Computed values

Formula & Symmetry & System & Functional & Remark & Result & expt. \\
\hline
YFe6Ge6 & Cmcm & - & PBE & - & maximum site-projected spin moment 2.040 Bohr magnetons & ordered moment 1.88 μB (for Fe, 2 K, neutron powder diffraction) \\
LiCuMnF6 & P42nm & - & PBE+U & - & maximum site-projected spin moment 3.920 Bohr magnetons & - \\
monoclinic MoCrSb4 & No. 3 & biaxially strained by -3% in the (010) plane & PBE & - & maximum site-projected spin moment 2.577 Bohr magnetons; mean in-plane normal stress in the tension-positive convention -6.063 GPa & - \\
orthorhombic CuCdVO4 & No. 63 & - & r2SCAN & - & maximum site-projected spin moment 0.000 Bohr magnetons & - \\
RuNiI6 & - & 2D slab & PBE & - & maximum site-projected spin moment 0.462 Bohr magnetons & - \\
rutile-type manganous fluoride & - & - & PBE & - & maximum site-projected spin moment 4.155 Bohr magnetons & ordered moment 4.98 μB (rutile, for Mn, extrapolated to 0 K) \\
cubic Ti3Ni3B & No. 227 & - & PBE & - & maximum site-projected spin moment 0.000 Bohr magnetons & - \\
orthorhombic Li4Mn2O5 & No. 70 & - & r2SCAN & - & maximum site-projected spin moment 3.510 Bohr magnetons & - \\
tetragonal Rb2KNiF5 & No. 127 & - & r2SCAN & - & maximum site-projected spin moment 1.720 Bohr magnetons & - \\
M'-type dysprosium orthotantalate & - & uniaxial strain ∥ [010]: -2% & PBEsol & not the ground state & maximum site-projected spin moment 4.844 Bohr magnetons; energy difference ΔE with respect to the unstrained lattice 2.639 meV/atom; applied uniaxial stress (σ > 0 for tension) -3.267 GPa & - \\
monoclinic MnZnSb2O7 & No. 5 & - & LDA & - & maximum site-projected spin moment 4.650 Bohr magnetons & - \\
CaNiP2O7 & P-1 & - & PBE+U & - & maximum site-projected spin moment 1.830 Bohr magnetons & - \\
hexagonal Sc4Mn3Fe5 & No. 194 & - & PBE & - & maximum site-projected spin moment 1.690 Bohr magnetons & - \\
Li2MnO2 & P-3m1 & +1.5% uniaxial strain along [0001] & LDA & - & maximum site-projected spin moment 4.286 Bohr magnetons & - \\
trigonal Ag2VF6 & No. 164 & - & PBE+D3(BJ) & - & maximum site-projected spin moment 0.953 Bohr magnetons & - \\
monoclinic CdCoPO5 & No. 5 & - & PBE+U & - & maximum site-projected spin moment 2.990 Bohr magnetons & - \\
Cu4SnSiO8 & I-4 & - & PBEsol & - & maximum site-projected spin moment 0.508 Bohr magnetons & - \\
BaMnSb2 & I4/mmm & +1.5% uniaxial strain along [110] & PBE & - & maximum site-projected spin moment 3.782 Bohr magnetons; energy difference ΔE with respect to the unstrained lattice 1.470 meV/atom; applied uniaxial stress (σ > 0 for tension) 0.982 GPa & BaMnSb2 (I4/mmm): ordered moment 3.95 μB (for Mn, at 4 K, by neutron diffraction, on a single crystal) \\
Hf2TiWO8 & Pmmm & +2.4% uniaxial strain along [100] & PBEsol & doubtful & maximum site-projected spin moment 0.694 Bohr magnetons; energy difference ΔE with respect to the unstrained lattice 6.633 meV/atom & - \\
Sr2FeO3F & P4/nmm & spins ferromagnetic & WC & - & maximum site-projected spin moment 3.326 Bohr magnetons & - \\
tetragonal cobaltous fluoride & No. 136 & biaxially strained by -0.8% in the (001) plane & PBEsol & - & maximum site-projected spin moment 2.523 Bohr magnetons; energy difference ΔE with respect to the unstrained lattice 0.685 meV/atom; mean in-plane normal stress in the tension-positive convention -1.225 GPa & unstrained CoF2 (P42/mnm): ordered moment 2.57 μB (for Co, at a low temperature) \\
rhombohedral AuCrO2 & No. 166 & lattice parameters set to AgCrO2 values & PBE & - & maximum site-projected spin moment 2.421 Bohr magnetons & - \\
rhombohedral BaCo2Bi2O8 & No. 148 & - & r2SCAN & - & maximum site-projected spin moment 2.690 Bohr magnetons & - \\
CaCdCr4O8 & Pmmn & - & PBE+U & - & maximum site-projected spin moment 2.920 Bohr magnetons & - \\